Calculated properties

[r2SCAN+rVV10] Mg2In2S5 (P-3m1): cell volume per atom = 22.2 Å^3/atom
[r²SCAN] BiTeSe (C2/m): cell volume per atom = 34.4 Å^3/atom
[r2SCANh] CdZn15Ti16O48 (R3): cell volume per atom = 10.2 Å^3/atom
[r²SCAN] Y5Pt3 (C2/c): cell volume per atom = 24.2 Å^3/atom
[r²SCAN] Mg2Sn2AsP3 (C2): cell volume per atom = 25.6 Å^3/atom
[r²SCAN] NiCu3 (Cmmm): cell volume per atom = 11.2 Å^3/atom
[r²SCAN] Fe6Al2B (P-62m): cell volume per atom = 11.5 Å^3/atom
[r²SCAN] LaAu (Cmcm): cell volume per atom = 27.7 Å^3/atom
[r²SCAN] mercury (Hg) (P6/mmm): cell volume per atom = 27.1 Å^3/atom [lab value: Hg (P21/c): volume 45.13 Å³/atom (diffraction)]
[PBE0] NiTi8Sn7F48 (Fm-3m): cell volume per atom = 18.9 Å^3/atom
[r2SCAN+rVV10] Ag2BeSnS4 (I-4): cell volume per atom = 20.9 Å^3/atom
[rev-vdW-DF2] RhW7S16 (Amm2): cell volume per atom = 18.1 Å^3/atom
[r²SCAN] Pr24Mg7Al (P4/mmm): cell volume per atom = 32.2 Å^3/atom
[r2SCAN+rVV10] Ta2NbTe6 (C2/m): cell volume per atom = 26.8 Å^3/atom
[r²SCAN] Ti5Te4 (I4/m): cell volume per atom = 23.2 Å^3/atom [lab value: volume 21.65 Å³/atom (diffraction)]
[r²SCAN] Zr4RuTe4 (I4/m): cell volume per atom = 24.7 Å^3/atom
[r2SCAN+rVV10] Ca2(O2)F2 (C2/m): cell volume per atom = 12.9 Å^3/atom
[HSE] Ta2O3(TeO3)2 (P2_1/c): cell volume per atom = 15.1 Å^3/atom [lab value: volume 14.55 Å³/atom (diffraction)]
[HSE] ZrTaO4 (P2_1/c): cell volume per atom = 12.3 Å^3/atom
[r2SCAN+rVV10] α-zinc chloride, without spin polarization: cell volume per atom = 24.0 Å^3/atom [lab value: ZnCl2 (P21/c): volume 25.10 Å³/atom (diffraction)]
[r²SCAN] Ti2CSb (P6_3/mmc): cell volume per atom = 14.9 Å^3/atom
[r²SCAN] YRu2B2 (Fddd): cell volume per atom = 14.3 Å^3/atom
[r²SCAN] Hf2Al3 (Fdd2): cell volume per atom = 17.9 Å^3/atom
[HSE] SrSnTeO6 (P312): cell volume per atom = 14.6 Å^3/atom